According to DD-r2SCANH, a neutral F monovacancy (V_F) in F6 Na1 Rh1 Sr1 in P312 (supercell size: 27 atoms) has a calculated widest DOS gap near the Fermi level E_F of 7.082 eV, a calculated gap between the highest occupied and lowest unoccupied levels of 7.082 eV, a M_tot per cell of 1 μ_B and a maximum local spin moment of 0.711 μ_B.
According to DD-RSH-CAM, a neutral P monovacancy (V_P) in Cu1 K2 P1 in Cmcm (supercell size: 32 atoms) has a calculated widest DOS gap near the Fermi level E_F of 0.771 eV, a calculated gap between the highest occupied and lowest unoccupied levels of 0.346 eV, a M_tot per cell of 1 μ_B and a maximum local spin moment of 0.042 μ_B.
At the DD-r2SCANH level, GaAl5P3Sb3 in Pmm2 shows a calculated widest DOS gap near the Fermi level E_F of 0.930 eV and a calculated gap between the highest occupied and lowest unoccupied levels of 0.930 eV.
According to r2SCAN, Co substituting for Ag in NaY2AgSe4 in P2/m (1 in 4) has a calculated widest DOS gap near the Fermi level E_F of 1.543 eV and a calculated gap between the highest occupied and lowest unoccupied levels of 1.543 eV.
At the r2SCAN level, InAl3Sb4 in R3m shows a calculated widest DOS gap near the Fermi level E_F of 1.145 eV and a calculated gap between the highest occupied and lowest unoccupied levels of 1.145 eV.
At the r2SCAN level, a Ba atom occupying a K lattice site (Ba_K) (9-fold site) in H1 K2 S4 Sb1 Zn1 in P-1 (on 1 of 8 sublattice sites) (remark: doubtful: a missing or small moment may come from starting with too little spin, or none) shows a calculated widest DOS gap near the Fermi level E_F of 2.083 eV and a calculated gap between the highest occupied and lowest unoccupied levels of 0.000 eV.
At the r2SCAN level, FrLiPo in P4/nmm shows a calculated widest DOS gap near the Fermi level E_F of 1.690 eV and a calculated gap between the highest occupied and lowest unoccupied levels of 1.690 eV.
At the HSE06 level, a Sb atom occupying a Te lattice site (Sb_Te) (site 1 of 4) in ordered Mg0.2Cd0.8Se0.2Te0.8 in Cm (on 1 of 12 sublattice sites) shows a calculated widest DOS gap near the Fermi level E_F of 1.485 eV and a calculated gap between the highest occupied and lowest unoccupied levels of 0.000 eV.
At the HSE06 level, ordered Ga1.5Al0.5Se0.5Te2.5 in Cm shows a calculated widest DOS gap near the Fermi level E_F of 1.260 eV and a calculated gap between the highest occupied and lowest unoccupied levels of 1.260 eV.
As measured, undoped CuSiO3 (dehydrated dioptase, R-3) has a band gap of 3.52 eV (powder, 300 K, UV-VIS reflectance). According to HSE06+D3(BJ), Ge substituting for Cu in CuSiO3 in Pmma (1 in 6) (remark: not the ground state; doubtful) has a calculated widest DOS gap near the Fermi level E_F of 3.225 eV.
At the r2SCAN level, a S atom occupying a P lattice site (S_P) (site 5 of 5) in Al1 B2 Ga2 P5 in Cm (doped with 10% sulfur) shows a calculated widest DOS gap near the Fermi level E_F of 0.944 eV and a calculated gap between the highest occupied and lowest unoccupied levels of 0.000 eV.
According to DD-RSH-CAM, a neutral Si antisite on the Ge site (Si_Ge) (site 5 of 7) in Ge7 Si5 in Pm (supercell size: 24 atoms) has a calculated widest DOS gap near the Fermi level E_F of 0.940 eV and a calculated gap between the highest occupied and lowest unoccupied levels of 0.940 eV.
At the PBEsol level, Br substituting for O (site 2 of 2) in La3BiO6 in R-3 (1 in 24) shows a calculated widest DOS gap near the Fermi level E_F of 1.615 eV and a calculated gap between the highest occupied and lowest unoccupied levels of 0.537 eV.
Experiment gives Si0.5Ge0.5 (alloy, amorphous) an optical gap of 1.43 eV (film, hydrogenated a-Si,Ge:H, about 50 at.% Ge, magnetron sputtered, Tauc plot). At the HSE06 level, a neutral Si antisite on the Ge site (Si_Ge) (site 4 of 8) in ordered Si0.5Ge0.5 in R3m (supercell size: 48 atoms) shows a calculated widest DOS gap near the Fermi level E_F of 0.993 eV and a calculated gap between the highest occupied and lowest unoccupied levels of 0.993 eV.
At the HSE06 level, the neutral Xe interstitial (Xe_i) in ordered Ga0.8Al0.2P in R3m (supercell size: 40 atoms) shows a calculated widest DOS gap near the Fermi level E_F of 0.969 eV and a calculated gap between the highest occupied and lowest unoccupied levels of 0.969 eV.
Experimentally, AgAlO2 (R-3m) has an optical gap of 3.6 eV (powder, diffuse reflectance). At the LDA level, α-AgAlO2 shows a calculated widest DOS gap near the Fermi level E_F of 1.442 eV and a calculated gap between the highest occupied and lowest unoccupied levels of 1.442 eV.
At the r2SCAN0 level, a neutral Ga antisite on the Al site (Ga_Al) in chalcopyrite Ga0.5Al0.5As in I-42d (supercell size: 40 atoms) shows a calculated widest DOS gap near the Fermi level E_F of 2.889 eV and a calculated gap between the highest occupied and lowest unoccupied levels of 2.889 eV.
At the HSE06 level, Al substituting for Pb (next to 6 Te) in Pb7S2Te5 in P-1 (1 in 14) shows a calculated widest DOS gap near the Fermi level E_F of 0.842 eV and a calculated gap between the highest occupied and lowest unoccupied levels of 0.000 eV.
At the HSE06 level, an As atom occupying a Se lattice site (As_Se) (next to 4 Zn) in ordered Cd0.125Zn0.875S0.75Se0.25 in P1 (on 1 of 4 sublattice sites) shows a calculated widest DOS gap near the Fermi level E_F of 1.791 eV and a calculated gap between the highest occupied and lowest unoccupied levels of 0.000 eV.
At the HSEsol level, a neutral Mo monovacancy (V_Mo) (next to 5 S and 1 Te) in a sheet of Mo3 S5 Te1 (supercell size: 27 atoms) (remark: doubtful) shows a calculated widest DOS gap near the Fermi level E_F of 0.409 eV, a calculated gap between the highest occupied and lowest unoccupied levels of 0.409 eV and a M_tot per cell of 2 μ_B.
At the optB86b-vdW level, a neutral Ge monovacancy (V_Ge) (site 1 of 2) in ordered GeHf0.5Ti0.5O3 in R3m (supercell size: 40 atoms) shows a calculated widest DOS gap near the Fermi level E_F of 2.280 eV and a calculated gap between the highest occupied and lowest unoccupied levels of 0.000 eV.
When undoped YCuO2 (phase not stated) is measured, the optical gap is 3.5 eV. According to DD-r2SCANH, an Ag atom occupying a Cu lattice site (Ag_Cu) in hexagonal delafossite YCuO2 (on 1 of 8 sublattice sites) has a calculated widest DOS gap near the Fermi level E_F of 4.421 eV and a calculated gap between the highest occupied and lowest unoccupied levels of 4.421 eV.
At the r2SCAN+rVV10 level, a Zn atom occupying an Al lattice site (Zn_Al) (6-fold site) in a sheet of Al2 S3 (on 1 of 8 sublattice sites) shows a calculated widest DOS gap near the Fermi level E_F of 3.096 eV and a calculated gap between the highest occupied and lowest unoccupied levels of 0.028 eV.
According to r2SCAN+SOC, a Bi atom occupying a Ge lattice site (Bi_Ge) in Ag2 Cd1 Ge1 Se3 Te1 in Cm (on 1 of 4 sublattice sites) has a calculated widest DOS gap near the Fermi level E_F of 0.252 eV and a calculated gap between the highest occupied and lowest unoccupied levels of 0.000 eV.
According to HLE17, a Hf atom occupying an Ag lattice site (Hf_Ag) in Ag1 C4 N3 in Ima2 (on 1 of 4 sublattice sites) has a calculated widest DOS gap near the Fermi level E_F of 1.980 eV and a calculated gap between the highest occupied and lowest unoccupied levels of 0.108 eV.
At the HSE06+D3(BJ) level, ordered In0.75Ga0.25Se in P-6m2 shows a calculated widest DOS gap near the Fermi level E_F of 1.226 eV and a calculated gap between the highest occupied and lowest unoccupied levels of 1.226 eV.
According to HSE06, Hf substituting for Sc in Rb2YScSe4 in P2/m (1 in 4) (remark: doubtful: a missing or small moment may come from starting with too little spin, or none) has a calculated widest DOS gap near the Fermi level E_F of 2.326 eV, a calculated gap between the highest occupied and lowest unoccupied levels of 0.000 eV, a M_tot per cell of 0.000 μ_B and a maximum local spin moment of 0.000 μ_B.
In the lab, MgGeN2 (Pna21) shows a band gap of 4.28 eV (film, optical transmittance). According to RS-DDH, a Bi atom occupying a Mg lattice site (Bi_Mg) in orthorhombic MgGeN2 in Pna2_1 (on 1 of 8 sublattice sites) (remark: doubtful) has a calculated widest DOS gap near the Fermi level E_F of 1.683 eV.
At the HSE06 level, Al1 O6 Y3 in R-3 shows a calculated widest DOS gap near the Fermi level E_F of 6.365 eV and a calculated gap between the highest occupied and lowest unoccupied levels of 6.365 eV.
Measurements on undoped Bi4Si3O12 (I-43d) find an optical gap of 4.35 eV (single crystal, transmission cut-off wavelength). At the HSE06 level, a Zn atom occupying a Bi lattice site (Zn_Bi) in eulytine (Bi4Si3O12) (on 1 of 8 sublattice sites) shows a calculated widest DOS gap near the Fermi level E_F of 5.036 eV, a calculated gap between the highest occupied and lowest unoccupied levels of 0.000 eV, a M_tot per cell of 1 μ_B and a maximum local spin moment of 0.067 μ_B.
At the HSE06 level, a neutral Al monovacancy (V_Al) (site 5 of 5) in ordered AlAs0.8Sb0.2 in Cm (supercell size: 50 atoms) (remark: doubtful) shows a calculated widest DOS gap near the Fermi level E_F of 1.074 eV, a M_tot per cell of 0.500 μ_B and a maximum local spin moment of 0.297 μ_B.
At the HSE12 level, a neutral Si antisite on the Sn site (Si_Sn) (4-fold site) in ordered Sn1.5GeSi0.5N4 in Cm (supercell size: 28 atoms) shows a calculated widest DOS gap near the Fermi level E_F of 2.226 eV and a calculated gap between the highest occupied and lowest unoccupied levels of 2.226 eV.